Computed values

| crystal | symmetry | case | theory | remark | result | expt. |
|---|---|---|---|---|---|---|
| rhombohedral MgSiN₂ | R3m, #160 | (0001) biaxial strain, ε_∥ = +3%, ε_⊥ = 0 | PET-OMat-S+D3(BJ) (machine-learned potential) | - | lowest optical phonon at the zone centre (negative if imaginary) 224.6 cm⁻¹ | - |
| cubic Ca₃PCl₃ | Pm3̄m, #221 | at the lattice parameters of Ca₃AsCl₃ | r2SCAN | - | hole mass (harmonic mean over directions) 0.501 m_e | - |
| hexagonal CsNiCl₃ | P6₃/mmc, #194 | uniaxial [0001] strain of +1.2% | PBEsol+U | - | volume 25.9 Å³ per atom | unstrained CsNiCl3 (P63/mmc): volume 25.93 Å³/atom (100 K, diffraction) |
| moschelite (HgI) | I4/mmm | at 1 GPa | GW (G₀W₀@PBE) | - | calculated smallest direct gap 2.542 eV | - |
| tetragonal Ba₂ZrTiO₆ | P4/mmm, #123 | - | PBEsol | - | volume 13.6 Å³ per atom | - |
| schafarzikite-type NiSb₂O₄ | - | - | PBE+U | - | net moment 0.00 μB per atom | - |
| rhombohedral AlIn₃O₆ | R3, #146 | - | LAK | doubtful: it includes the strain energy of another functional's geometry | energy of formation -2.26 eV per atom | - |
| orthorhombic CsGeBr₂I | Amm2, #38 | - | PET-MAD-S 1.6 (machine-learned potential) | - | volume 39.1 Å³ per atom | - |
| trigonal TaWN₂ | P3m1, #156 | +1.6% biaxial strain parallel to (0001) | PBEsol | - | density of states within about 0.2 eV of the Fermi level 0.623 states/eV per atom; energy relative to the unstrained cell 5.395 meV/atom; mean in-plane stress, positive in tension 4.178 GPa | - |
| orthorhombic TaNb₃As₂P₂ | Pmm2, #25 | uniaxial [001] strain of -1.2% | r2SCAN | - | volume 16.6 Å³ per atom | - |
| hexagonal-diamond Ge | P6₃/mmc, #194 | relaxed from the hexagonal diamond structure | PBE | - | volume 24.1 Å³ per atom | Ge (Fd-3m): volume 22.63 Å³/atom (298 K, diffraction) |
| 2H-WSSe | - | sheared by +1.5% between the [11̄00] and [112̄0] axes | PBE+D3(BJ) | - | mean distance to the nearest neighbour 2.447 Å; shortest distance from S to its first shell of neighbours 2.407 Å; longest distance from S to its first shell of neighbours 2.417 Å | - |